Simulation summary

With r²SCAN+rVV10, we obtain for KBa2Cu3P3 [P-6m2] a formation energy of -0.7 eV per atom. With r2SCAN, we obtain for CsZn4Sb3 [R-3m] a net magnetic moment of 0.0 μB per atom. Calculations on orthorhombic BaPtSe [Cmcm, #63] with HSE06 yield a calculated band gap of 0.9 eV. Calculations on trigonal Al2CF2 [P3m1, #156] with the Bethe-Salpeter equation (on r²SCAN's bands) yield a binding energy of the lowest singlet exciton by the Bethe-Salpeter equation of 0.336 eV and a height of the lowest singlet exciton above the lowest triplet of 16.8 meV. With r2SCAN, we obtain for rhombohedral Li2MgCl4 [R-3, #148] a net magnetic moment of 0.0 μB per atom. Calculations on cubic Ba2OsH6 [Fm-3m, #225] with r2SCAN yield a net magnetic moment of 0.0 μB per atom. Calculations on orthorhombic Tl3(BH4)Cl2 [Amm2, #38] with vdW-DF-cx yield a density of 6.04 g/cm³. Calculations on kesterite CZGeS [I-4, #82] with r2SCAN yield a frequency of the strongest Raman line of 341 cm⁻¹, a scattering efficiency of the strongest Raman line above 50 cm⁻¹ of 15666.4 10⁻⁹ per cm and steradian, a scattering efficiency of all the Raman lines above 50 cm⁻¹, longitudinal ones aside of 37584.7 10⁻⁹ per cm and steradian, a share of the strongest Raman line in the area of all above 50 cm⁻¹, longitudinal ones aside of 42 % and a highest vibration at Γ, without the longitudinal shift of 367 cm⁻¹. Calculations on tetragonal Y2BiThO4 [P4/mmm, #123] with r2SCAN yield a volume of 18 Å³ per atom. Calculations on Tm3ScTe6 [C2/m] with PBE0 (remark: 4f levels left out) yield a calculated least direct gap of 2.35 eV. With r2SCAN, we obtain for tetragonal AgInSiSe4 [I-4, #82] a density of 4.87 g/cm³, an energy above competing phases of 6 meV/atom and a cohesive energy of 3.39 eV/atom. With rev-vdW-DF2, we obtain for AuGaCl4 [I4/mcm] a formation energy of -0.6 eV per atom. With r²SCAN, for the best-conducting or the mean polarisation, we obtain for ZrCu2Hg [Fm-3m] an energy of the lowest plasmon for the best-conducting or the mean polarisation of 12.53 eV. Calculations on cubic CaAu5 [F-43m, #216] with r²SCAN, from the optical spectrum yield a plasma energy of the free electrons of 4.53 eV. Calculations on Cs2ZnH4 [Pnma] with r²SCAN+rVV10 yield a density of 3.87 g/cm³, an energy above competing phases of -48 meV/atom and a cohesive energy of 2.16 eV/atom. Calculations on tetragonal ZrV2H6 [I4/mmm, #139] with r2SCAN yield a calculated band gap of 0.0 eV. With r2SCAN, we obtain for rhombohedral ScMo2B6 [R-3m, #166] a formation energy of -0.6 eV per atom. Calculations on tetragonal NaIrSn4 [I4/mcm, #140] with r²SCAN, from the optical spectrum yield a plasma energy of the free electrons of 2.66 eV. Calculations on monoclinic Zn7BeSi4O16 [P2, #3] with r2SCAN yield a formation energy of -2.3 eV per atom. Calculations on UO3 [P-1] with r²SCAN+D4 yield a formation energy of -3.2 eV per atom. As measured, UO3 (phase not stated) has a formation enthalpy of -294 kcal/mol (298 K). With a calculation of effective masses (r²SCAN on HSE06's structure, without spin-orbit coupling), we obtain for orthorhombic AlSbO4 (aluminium antimonate) [Cmmm, #65] a hole mass in the lightest direction of 1.057 mₑ, a hole mass in the heaviest direction of 1.769 mₑ and a holes' distance to the next band at their edge of 0.69 eV. Calculations on monoclinic Ca3Ga2As4 [C2/c, #15] with r²SCAN+rVV10 yield a density of 4.31 g/cm³, an energy above competing phases of 12 meV/atom and a cohesive energy of 3.80 eV/atom. With r²SCAN+rVV10, we obtain for orthorhombic Na3NbSe4 [Pmn2_1, #31] a density of 3.37 g/cm³, an energy above competing phases of 51 meV/atom and a cohesive energy of 3.73 eV/atom. With HSE06, we obtain for tetragonal NaICl4 (sodium tetrachloroiodate) [I4/mcm, #140] a calculated least direct gap of 3.18 eV. Calculations on L12 ThRh3 with PBEsol yield a volume of 17 Å³ per atom. In the lab, it shows a volume of 17.73 Å³/atom (diffraction). Calculations on trigonal CsAu3Se2 [P-3m1, #164] with r²SCAN+rVV10 yield a static dielectric constant of 8. Calculations on hexagonal RaTiO3 [P6_3/mmc, #194] with HSE06 yield a formation energy of -3.0 eV per atom. With r2SCAN, we obtain for LaZnPb [P63/mmc] a calculated band gap of 0.0 eV. Calculations on trigonal CHPO [P3m1, #156] with HSE06 yield a calculated band gap of 4.3 eV. With a learned potential, Reuss's bound at 300 K, on a structure that the potential relaxed and DFT didn't, we obtain for cubic Na4MoRh6Sb6 [Im-3m, #229] a Reuss bulk modulus at 300 K by a learned potential of 104 GPa. Calculations on YCo2BeSi [P4/mmm] with isotropic Eliashberg theory in PBEsol yield a superconducting temperature by isotropic Eliashberg theory of 0.0 K. Calculations on tetragonal CsRh2P2 [I4/mmm, #139] with PBEsol yield a ratio of the highest to the lowest resistivity by direction of 8.17, a phonon-limited resistivity at 300 K along the best direction of 13.34 μΩ cm, a resistivity at 300 K of a square wire 8 nm wide of 28.2 μΩ cm, a Drude lifetime of the electrons at 300 K of 22.1 fs, a plasma energy in PBEsol of 3.42 eV and a phonon-limited resistivity at 77 K by Ziman's formula of 2.36 μΩ cm.